Calculated properties

WC run on NaKCl2 (R-3m) finished: computed Eg (direct) = 4.914 eV
r2SCAN run on hexagonal InGaO3 (P63/mmc, #194), -2.25% [11-20] uniaxial strain finished: strain energy = 3.679 meV per atom, uniaxial stress σ (positive in tension) = -4.599 GPa
PBEsol run on MgZnPbSnS4 (P2/m, #10) (remark: doubtful: the cell and its end members may not have kept one structure) finished: mixing enthalpy with respect to P2/m Mg2PbSnS4 and P2/m Zn2PbSnS4 = 6.409 meV per atom
r2SCAN run on Pb4CoCuAg2N2 (I4/mmm, #139) finished: average DOS within approximately ±0.2 eV of the Fermi level = 0.431 states/eV per atom
PET-OMat-S (machine-learned potential) run on MgCu2SnSe3Te (Cm) finished: average volume per atom = 26.1 Å³/atom
r2SCAN run on LaPdZn2Al (Imm2, #44) finished: lowest Γ-point phonon frequency excluding acoustic modes (imaginary reported as negative) = 76.39 cm-1
optPBE-vdW run on COS (R3m, #160) (remark: without LO-TO splitting) finished: maximum zone-center phonon frequency (no LO-TO splitting) = 1986 cm-1; vs experiment: COS (R3m): highest zone-centre phonon = 2004 cm⁻¹ (film, 65 K, infrared transmission at normal incidence)
HSE06 run on AgAuSn8 (C222, #21), (100) plane strained biaxially by +2%, remaining dimensions unchanged finished: computed band gap = 0.00 eV
r2SCAN run on PdNi3Si4 (Amm2), -2% biaxial strain in the (100) plane finished: computed band gap = 0.00 eV
HSE06 run on Mg4STe3 (Cm), -1% biaxial strain in the (001) plane finished: computed Eg (direct) = 2.795 eV
optB88-vdW run on Sr4Au2N (I4/mmm, #139) finished: average DOS within approximately ±0.2 eV of the Fermi level = 0.477 states/eV per atom
r2SCAN run on Ga3Ge (Fm-3m, #225) finished: average volume per atom = 18.5 Å³/atom